Bi2ScAlO6 [R3m], 2 + 2 superlattice | PBEsol | formation enthalpy -2.3 eV atom⁻¹
WReSe₄ [P6̄m2] | LDA | formation enthalpy -0.4 eV atom⁻¹
Pb2HfZrO6 [P4mm], 1 + 1 superlattice | WC (remark: doubtful: it includes the strain energy of another functional's geometry) | formation enthalpy -2.7 eV atom⁻¹
Mo4S4Se3Te [Pm] | rev-vdW-DF2 | formation enthalpy -0.8 eV atom⁻¹
PdPtGeSi [Pmn2₁], 2/2 SL | PET-OMat-S (machine-learned potential) | formation enthalpy -0.5 eV atom⁻¹
TiS₂ (titanium disulfide), sheet | MACE-MPA-0 (machine-learned potential) (remark: doubtful: it includes the strain energy of another functional's geometry) | formation enthalpy -1.3 eV atom⁻¹
Pb₂HfTiN₄ [Pmc2₁], 2/2 SL | PBE (remark: doubtful: it includes the strain energy of another functional's geometry) | formation enthalpy -0.8 eV atom⁻¹
Na₂Bi₂S₃Te [Cm] | LDA | formation enthalpy -0.7 eV atom⁻¹
GaS, sheet | SCAN (remark: doubtful: it includes the strain energy of another functional's geometry) | formation enthalpy -0.8 eV atom⁻¹
Cu₂NiSn [Cmcm] | PBE | formation enthalpy -0.1 eV atom⁻¹ [experiment: Cu2NiSn (alloy, Fm-3m): formation enthalpy = -56.39 kJ/mol, or -0.1461 eV/atom (298 K, tin solution drop calorimetry)]
BaPbSn2O6 [P4/mmm] | PBEsol | formation enthalpy -1.9 eV atom⁻¹
InAuB₂C₂ [P3̄m1] | r²SCAN+rVV10 (remark: doubtful: it relaxed to a cell whose proportions differ from the given one's by over 8%) | formation enthalpy 0.4 eV atom⁻¹
LaLu₂AlO₆ [R3] | PBEsol | formation enthalpy -3.3 eV atom⁻¹
chalcopyrite zinc tin antimonide | PBEsol | formation enthalpy 0.0 eV atom⁻¹
ordered MnSb₀.₅As₀.₅ [P3̄m1], 4/4 SL | PBEsol | formation enthalpy -0.1 eV atom⁻¹
Fe₂NiPtB₄ [Pm], 1/1 SL | PBEsol | formation enthalpy -0.3 eV atom⁻¹
Ga4PAs2Sb [Amm2] | r2SCAN | formation enthalpy -0.4 eV atom⁻¹
NaAgSe [P4/nmm], 1/1 SL | r2SCAN | formation enthalpy -0.7 eV atom⁻¹
GaBIn₂P₄ [P4̄m2], 3/3 SL | PET-MAD-S 1.6 (machine-learned potential) | formation enthalpy -0.2 eV atom⁻¹
FeCoPdNi [Pmmm] | PBE (remark: doubtful: it includes the strain energy of another functional's geometry) | formation enthalpy 0.0 eV atom⁻¹
calcite-type cadmium carbonate | PBEsol | formation enthalpy -1.4 eV atom⁻¹ [experiment: formation enthalpy = -750.6 kJ/mol]
CrMoN₂ [P6₃/mmc] | PBE (remark: doubtful: it includes the strain energy of another functional's geometry) | formation enthalpy -0.4 eV atom⁻¹
SrSeS [Cmme], 2/2 SL | PBEsol | formation enthalpy -1.3 eV atom⁻¹
ZrNbN₂ [C2/m] | PET-OMAD-S (machine-learned potential) | formation enthalpy -1.6 eV atom⁻¹